Within r2SCAN+rVV10, Cr3SeI7 (space group P3m1) is found to have a largest atomic magnetic moment of 2.99 μB, a μ0M of 0.30 T and an energy of the lowest non-ferromagnetic order relative to the ferromagnetic state of 2 meV per magnetic atom.
Within r2SCAN+rVV10, VNaCl3 (space group Pnma) is found to have a mean atomic volume of 21 A^3/atom.
Within r2SCANh, InAlP2 (space group Cm) is found to have a mean atomic volume of 23 A^3/atom.
RuTiBiO6 (space group P312) was studied in r2SCAN meta-GGA, where its transport spin polarization for the optimal current direction equals 0.0 %, its maximal altermagnetic spin-splitting energy equals 0.00 eV and its average altermagnetic spin splitting equals 0.000 eV.
Zn2Al3CrO8 (space group R-3m) was studied in PBEsol+DMFT at 600 K, paramagnetic, where its max. local √⟨m_z²⟩ (DMFT) equals 3.08 μB, its largest long-time local moment (z component, paramagnetic DMFT) equals 2.9 μB and its paramagnetic DFT+DMFT gap equals 3.6 eV.
Ba2B3O4F5 (space group P21) was studied in DD-r2SCANH with spin-orbit coupling, where its calculated bandgap energy equals 11.4 eV.
Ca2Ir9B6 (space group R-3m) was studied in r2SCAN meta-GGA, where its heat of formation equals -0.5 eV atom⁻¹.
Within r2SCAN+rVV10, KNiTe3 (space group P63/mmc) is found to have a mean atomic volume of 30 A^3/atom.
AgCsC2 (space group P42/mmc) was studied in r2SCAN meta-GGA, where its mass density equals 3.63 g/cc, its energy relative to competing phases equals 360 meV/atom and its cohesive energy equals 4.38 eV atom⁻¹.
When LiCrO2 (R-3m) is measured, the ordered moment is 2.68 μB (for Cr, neutron diffraction). Within r2SCAN+U, LiCrO2 (space group Cmc21) is found to have a largest atomic magnetic moment of 2.41 μB, a μ0M of 0.00 T and an energy of the lowest non-ferromagnetic order relative to the ferromagnetic state of -48 meV per magnetic atom.
Ga(OCN)3 (space group Cm) was studied in r2SCAN+rVV10, where its mean atomic volume equals 14 A^3/atom.
CI6Cl3 (space group Cm) was studied in HSE06 hybrid DFT, where its calculated direct gap Eg^dir equals 1.96 eV.
Within DFT (PBE), WVB2 (space group Amm2) is found to have a shear modulus of 217.1 GPa and a Young's modulus of 528 GPa.
Within DFT (PBE), CrSF (space group Imma) is found to have a heat of formation of -1.3 eV atom⁻¹.
Within HSE06 hybrid DFT, silver orthovanadate (space group P1) is found to have a calculated direct gap Eg^dir of 3.03 eV.
Within DFT (PBE), GaAg2BS4 (space group I-4) is found to have a calculated bandgap energy of 1.4 eV.
Fe5Ca3O12 (space group R3) was studied in r2SCAN+U, where its mass density equals 4.58 g/cc, its energy relative to competing phases equals 63 meV/atom and its density of states at the Fermi level equals 0.12 per eV per atom.
KSmB4O8 (space group P21212) was studied in r2SCAN meta-GGA (remark: 4f moments left out), where its magnetization M equals 0.0 μ_B/atom.
V3ReB4 (space group Pmm2) was studied in DFT (PBE), where its heat of formation equals -0.7 eV atom⁻¹.
Ba2O3 (space group P-6m2) was studied in HSE06 hybrid DFT, where its calculated bandgap energy equals 2.8 eV.
Within r2SCAN meta-GGA, LaPtGa4 (space group Cmcm) (no spin) is found to have a mean atomic volume of 19 A^3/atom.
Within DFT (PBE), L21 MnRh2Si is found to have a calculated bandgap energy of 0.0 eV.
Within r2SCAN+U+rVV10, Ti2MnCl6 (space group P-31m) (remark: the magnetic order is undecided) is found to have a magnetization M of 0.0 μ_B/atom.
Within r2SCAN meta-GGA, BeRu2Y2B3 (space group Pc) is found to have a heat of formation of -0.6 eV atom⁻¹.
AlLi3GeO5 (space group Pna21) was studied in r2SCANh, where its mean atomic volume equals 10 A^3/atom.
Ta2Hf3Mg2O13 (space group C2/m) was studied in DFT (PBE), where its magnetization M equals 0.0 μ_B/atom.
Within r2SCAN+rVV10 fit to orders, Rh2CoSe4 (space group Fd-3m) (transition: Néel) is found to have a Curie-Weiss temperature from energy mapping of -668 K, a magnon band width W_mag (fit to spin configurations) of 86 meV and a magnon speed from a fit to the energies of magnetic configurations of 47.1 km s⁻¹.
YMn2O4 (space group I41/a) was studied in r2SCAN meta-GGA, where its mean atomic volume equals 11 A^3/atom.
Within DD-r2SCANH with spin-orbit coupling, ThIF3 (space group P-6m2) is found to have an energy by which the lowest direct gap exceeds the band gap with the DD-r2SCANH functional of 0.20 eV.
Within r2SCAN+rVV10, Mn2MgTe3 (space group P63/mcm) is found to have a calculated direct gap Eg^dir of 1.24 eV.
Within HSE06 with spin-orbit coupling, Th(SO4)(SeO3) (space group Pmn21) is found to have a calculated bandgap energy of 6.4 eV.
PtLaO3 (space group P21/c) was studied in r2SCAN meta-GGA, where its calculated bandgap energy equals 1.3 eV.